Simulation summary

Sn2Lu2O7 (C2/m, monoclinic) by PBEsol → theoretical lowest direct band-gap energy E_dir 2.626 eV
MoWS2Se2 (Cm, monoclinic) by GW (G₀W₀@PBEsol) → theoretical energy gap 1.14 eV [observed: MoWS2Se2 (alloy, P63/mmc): optical gap = 1.74 eV (nanostructure, UV-Vis absorbance)]
Cu2GaAlSe4 (I-4) by LDA → average electron effective mass 0.06 m_0
SnCdSSe (Amm2, orthorhombic), under an applied pressure of 6 GPa by r²SCAN → electronic DOS in a window of about ±0.2 eV centered on the Fermi energy 0.185 states/eV per atom, Fermi-surface average of vF 4.967 10⁵ m/s